DFT results

With PBEsol, we obtain for Ta4VWMn2 (P4/mmm, #123) (+2% equibiaxial strain in (001)) an average volume per atom of 15.4 Å3/atom. Calculations on PtRh3Al4 (Im-3m, #229) with MACE-MPA-0 (machine-learned potential) yield an average volume per atom of 13.8 Å3/atom. With r2SCAN, we obtain for Nb2W5 (R-3m, #166) (-2% equibiaxial strain in (11-20)) an average volume per atom of 16.1 Å3/atom. As measured, CO2 (Pa-3) at ambient pressure has a volume of 14.82 Å³/atom (150 K, diffraction). Calculations on CO2 (R-3c, #167) (at 3 gigapascals) with LDA yield an average volume per atom of 10.7 Å3/atom. With PBEsol, we obtain for WGaP (C2, #5) (+3% equibiaxial strain in (001)) (remark: doubtful: it relaxed to a cell whose proportions differ from the given one's by over 8%) an average volume per atom of 14.5 Å3/atom. With PET-OMat-S (machine-learned potential), we obtain for ZrPdSi (P-62m, #189) an average volume per atom of 16.7 Å3/atom. When BiOF (P4/nmm) is measured, the volume is 14.57 Å³/atom (diffraction). With PET-OMat-S+D3(BJ) (machine-learned potential), we obtain for BiOF (R-3m, #166) an average volume per atom of 15.4 Å3/atom. With PBEsol, we obtain for LiMnBi (P4/nmm, #129) an average volume per atom of 22.4 Å3/atom. Calculations on Ba2Pt3CuSn4 (P-4m2, #115) (at 1.5 gigapascals) with PET-OMat-S (machine-learned potential) yield an average volume per atom of 24.3 Å3/atom. Experiment gives Cs2MgH4 (Pnma) a volume of 23.59 Å³/atom (diffraction). Calculations on Cs2MgH4 (I4/mmm, #139) with MACE-MPA-0 (machine-learned potential) yield an average volume per atom of 19.5 Å3/atom. With r2SCAN, we obtain for Co3Mo2Al (P4/mmm, #123) an average volume per atom of 12.2 Å3/atom. Calculations on Si2CSn (Pmm2) with r2SCAN yield an average volume per atom of 17.4 Å3/atom. Calculations on HfPt2Al (Fm-3m, #225) with r2SCAN+SOC yield an average volume per atom of 16.5 Å3/atom. When unstrained TaNO (C2/m) is measured, the volume is 13.51 Å³/atom (diffraction). With r2SCAN, we obtain for TaNO (C2/m, #12) (+0.8% equibiaxial strain in (100)) an average volume per atom of 13.6 Å3/atom. With r2SCAN, we obtain for V2B (I4/mcm) an average volume per atom of 10.4 Å3/atom. Calculations on PdCoNiAuIn6 (Pm, #6) with r2SCAN yield an average volume per atom of 19.3 Å3/atom. Calculations on Sb4N6O (Pnnm) with r2SCAN yield an average volume per atom of 21.4 Å3/atom. Calculations on C2H6Hg (P21/c, #14) with HSE06+D3 yield an average volume per atom of 11.3 Å3/atom. When C10F8 (P21/c) at ambient pressure is measured, the volume is 11.76 Å³/atom (100 K, diffraction). Calculations on C10F8 (P21/c) (at 1 GPa) with r2SCAN+D3(BJ) yield an average volume per atom of 11.2 Å3/atom. Calculations on CeAs5 (P21/m, #11) (at 3 gigapascals) with PET-OMat-S (machine-learned potential) yield an average volume per atom of 21.9 Å3/atom. Calculations on BaNiCl6 (R-3m, #166) with BEEF-vdW yield an average volume per atom of 26.8 Å3/atom. With GFN1-xTB (tight binding), we obtain for NbW3S4Se4 (Imm2) an average volume per atom of 17.6 Å3/atom. As measured, ZrMn6Ge6 (P6/mmm) has a volume of 14.27 Å³/atom (diffraction). Calculations on ZrMn6Ge6 (P6/mmm, #191) (120° spin configuration) with WC yield an average volume per atom of 13.9 Å3/atom. With rev-vdW-DF2, we obtain for InMnI3 (C2/m, #12) an average volume per atom of 39.0 Å3/atom. Experiment gives unstrained Cu2ZnSnSe4 (I-42m) a volume of 22.93 Å³/atom (diffraction). Calculations on kesterite-type Cu2ZnSnSe4 (+1.5% equibiaxial strain in (110)) with PET-OMat-S+D3(BJ) (machine-learned potential) yield an average volume per atom of 23.3 Å3/atom. Calculations on ordered Hf0.75Ti0.25Se2 (R-3m, #166) with LDA yield an average volume per atom of 23.2 Å3/atom. Calculations on B6PBi3Sb2 (P3m1, #156) (+0.8% strain applied along the [1-100] axis) with HSE06 yield an average volume per atom of 18.0 Å3/atom. With GAM, we obtain for Mg2PSb3 (Cmc21) an average volume per atom of 32.7 Å3/atom. Calculations on Rb2CuPo2 (Ibam, #72) (+1.5% equibiaxial strain in (001)) with PBEsol yield an average volume per atom of 39.6 Å3/atom. Experimentally, ScP (Fm-3m) has a volume of 18.74 Å³/atom (diffraction). With BLYP, we obtain for B1 ScP an average volume per atom of 19.7 Å3/atom. Calculations on Ti2NiZn5 (I4/mmm) with MACE-MPA-0 (machine-learned potential) yield an average volume per atom of 14.4 Å3/atom. Experimentally, C9H5N (P-1) at ambient pressure has a volume of 11.28 Å³/atom (120 K, diffraction). With PET-OMat-S+D3(BJ) (machine-learned potential), we obtain for C9H5N (P-1) (at 0.5 GPa) an average volume per atom of 10.8 Å3/atom.